Calculated properties

- Hf2S (P63/mmc), neutral S vacancy, 24-atom cell, S-rich: WC (remark: doubtful: it includes the strain energy of another functional's geometry) defect formation energy 4.8 eV
- chalcopyrite AgGaSe2 (I-42d), (110) surface, 6.4 Å film: DFT-PBE theoretical smallest direct gap 1.581 eV; vs experiment: bulk AgGaSe2 (I-42d): band gap = 1.83 eV
- Nb$_{2}$TaSe$_{6}$ (C2/m, monoclinic): PBE+D3(BJ) theoretical band gap 0.0 eV
- ordered NbS$_{1.5}$Se$_{0.5}$ (P$\bar{6}$m2, hexagonal), neutral S vacancy (V$_\text{S}$) (site 1 of 3), 36-atom cell, from the pure elements: PET-OMat-S (machine-learned potential) (remark: doubtful: it includes the strain energy of another functional's geometry) defect formation energy 2.7 eV
- ZnMg$_{2}$O$_{3}$ (C2/m, monoclinic): SCAN (remark: doubtful: it includes the strain energy of another functional's geometry) energy of formation -2.6 eV/atom
- Rh (Fm-3m), (110) surface, 10.7 Å film: DFT-PBEsol surface energy 2.8 J/m2
- AuLi$_{2}$P (P6$_{3}$/mmc, hexagonal), (0001) facet, 3.9 Å film: DFT-PBE surface energy 0.4 J/m2
- GaInSc$_{4}$Al$_{2}$N$_{8}$ (Cmmm, orthorhombic): DFT-PBEsol volume 11 Å³/atom